First-principles data

Task: estimate the r2SCAN result for Sr3HfTiO7 (I4mm, tetragonal).
Answer: lattice constant a 4.018 Å, c-axis lattice parameter 20.58 Å, ρ 6.011 g cm⁻³, nearest-neighbor distance averaged over all atoms 2.133 Å, distance from titanium to the closest atom in its first coordination shell 1.925 Å and longest Ti–X distance (X = first-shell neighbor) 2.009 Å

Q: What does HSE06 give for In4AlAs5 (Cm) (+1.5% biaxial strain in the (100) plane)?
A: The longest In–X distance (X = first-shell neighbor) is 2.675 Å and the strain along the (100) plane normal is -1.023 %.

Q: What does SevenNet-0+D3(BJ) (machine-learned potential) give for SrLi2Se2 (I41/amd, tetragonal)?
A: The modulus of rigidity (Hill average) is 15.39 GPa, the isotropic Young's modulus in the Voigt–Reuss–Hill (VRH) scheme is 40.53 GPa, the elastic stiffness constant C11 is 69.78 GPa, the elastic stiffness constant C12 is 11.83 GPa, the elastic stiffness constant C13 is 19.45 GPa and the elastic stiffness constant C33 is 96.02 GPa.

Task: estimate the PBEsol result for ThSF2 (Pmmn, orthorhombic).
Answer: theoretical E_g 2.60 eV

Q: What does r2SCAN give for MgZnInAl2 (I4mm, tetragonal)?
A: The average volume per atom is 20.0 Å³ per atom.

Q: What does r²SCAN+rVV10 give for Sc4AgNi2Zn (R-3m, rhombohedral)?
A: The average volume per atom is 17.2 Å³ per atom.

Task: estimate the PBEsol result for ZrTe (P-6m2) (+1.2% uniaxial strain along [11-20]).
Answer: theoretical E_g 0.00 eV

Experimentally, C12H12N2Te2 (P-1) at ambient pressure has a volume of 11.63 Å³/atom (93 K, diffraction).
Q: What does HSE06+D3(BJ) give for C12H12N2Te2 (P-1, triclinic) (at a pressure of 2 GPa)?
A: The average volume per atom is 9.9 Å³ per atom.

Q: What does PET-MAD-S 1.6 (machine-learned potential) give for BaPb4S5 (Immm, orthorhombic)?
A: The ΔH_f is -1.05 eV per atom.

Task: estimate the LDA result for Sc3GeN (Pm-3m, cubic) (at a pressure of 12 GPa).
Answer: density of states N(E) averaged over approximately E_F ± 0.2 eV 0.495 states/eV per atom

Task: estimate the r2SCAN result for FeAu5 (C2/m).
Answer: density of states N(E) averaged over approximately E_F ± 0.2 eV 0.464 states/eV per atom, degree of spin polarisation around E_F -41.46 % and maximum local spin moment 3.278 μB

Q: What does HSE06 give for MoVTe4 (P-3m1) (-2% biaxial strain in the (0001) plane)?
A: The theoretical E_g is 0.70 eV.

Q: What does PBEsol give for Ca2AuO2Cl (R-3m, rhombohedral) (under biaxial strain of +2% in the (0001) plane) (remark: doubtful)?
A: The hole conductivity effective mass (directional harmonic mean) is 6.550 m0.

Q: What does PBEsol give for NiAgCu2 (P2/m)?
A: The lattice constant a is 4.455 Å, the cell parameter along the b axis is 2.649 Å, the c-axis lattice parameter is 4.473 Å, the ρ is 9.755 g cm⁻³, the nearest-neighbor distance averaged over all atoms is 2.591 Å and the cell angle beta (conventional cell) is 108.7 deg.

Q: What does BEEF-vdW give for Li8Cu (I4/mmm) (+1% biaxial strain in the (100) plane)?
A: The density of states N(E) averaged over approximately E_F ± 0.2 eV is 0.467 states/eV per atom.

Q: What does HSE06 give for RuAuP (F-43m, cubic)?
A: The theoretical E_g is 0.00 eV.

Q: What does r2SCAN give for La4MnPdN4 (Cmmm, orthorhombic)?
A: The magnetic moment is 0.35 μB/atom.

Q: What does LDA (VWN) give for NbN (Fm-3m) (on the lattice of HfN) (remark: doubtful)?
A: The density of states N(E) averaged over approximately E_F ± 0.2 eV is 0.513 states/eV per atom.

Task: estimate the PBEsol result for Ta3Ru4Cu (Pmmm, orthorhombic).
Answer: lattice constant a 3.247 Å, cell parameter along the b axis 4.261 Å, c-axis lattice parameter 8.559 Å, ρ 14.17 g cm⁻³ and nearest-neighbor distance averaged over all atoms 2.621 Å

Task: estimate the vdW-DF3-opt2 result for ordered ReS1.5Se0.5 (R3m, rhombohedral) (remark: doubtful: it relaxed to a cell whose proportions differ from the given one's by over 8%).
Answer: average volume per atom 17.9 Å³ per atom

As measured, unstrained CuAlSe2 (I-42d) has a volume of 21.54 Å³/atom (diffraction).
Q: What does LDA give for chalcopyrite CuAlSe2 (under biaxial strain of +3% in the (100) plane)?
A: The average volume per atom is 21.6 Å³ per atom.

Q: What does PBEsol+D3(BJ) give for C10H6S2 (P-1) (at 0.5 GPa) (remark: doubtful)?
A: The hole conductivity effective mass (directional harmonic mean) is 3.400 m0.

Q: What does r²SCAN+rVV10 give for SrLaAg2Si2 (Pmma, orthorhombic)?
A: The theoretical E_g is 0.00 eV.

Task: estimate the LDA result for BaMgPF (P4/nmm, tetragonal).
Answer: bulk modulus B 60 GPa

Q: What does HSEsol give for FeNi2Ga (P4/mmm, tetragonal) (at a pressure of 5 GPa)?
A: The density of states N(E) averaged over approximately E_F ± 0.2 eV is 0.231 states/eV per atom, the degree of spin polarisation around E_F is 8.70 % and the maximum local spin moment is 3.174 μB.

Task: estimate the r2SCAN result for WPd2NiGe2 (P-4m2, tetragonal).
Answer: density of states N(E) averaged over approximately E_F ± 0.2 eV 0.941 states/eV per atom

Task: estimate the PBEsol result for Pd6NiAu (P4/mmm, tetragonal) (ferromagnetic order).
Answer: density of states N(E) averaged over approximately E_F ± 0.4 eV 1.462 states/eV per atom, degree of spin polarisation around E_F -25.42 % and maximum local spin moment 0.810 μB

In experiments on Cd0.5Hg0.5O (C2/m), the volume is 15.04 Å³/atom (diffraction).
Q: What does r2SCAN give for ordered Cd0.5Hg0.5O (P4/nmm, tetragonal)?
A: The average volume per atom is 13.7 Å³ per atom.

Q: What does r2SCAN give for CsCl-type PbS?
A: The density of states N(E) averaged over approximately E_F ± 0.2 eV is 0.216 states/eV per atom and the avg. Fermi velocity v_F is 3.896 10⁵ m/s.

Q: What does SevenNet-0 (machine-learned potential) give for Ta4Au (I4/m) (remark: doubtful: it relaxed to a cell whose proportions differ from the given one's by over 8%)?
A: The bulk modulus B is 173 GPa.

Task: estimate the CHGNet 0.3.0 (machine-learned potential) result for Hf2Mo2TiO10 (R3m, rhombohedral).
Answer: average volume per atom 10.5 Å³ per atom

Task: estimate the GFN1-xTB (tight binding) result for PtNi2Si4 (R-3m, rhombohedral).
Answer: softest optical mode frequency at q = 0 (negative if unstable) 42.84 cm⁻¹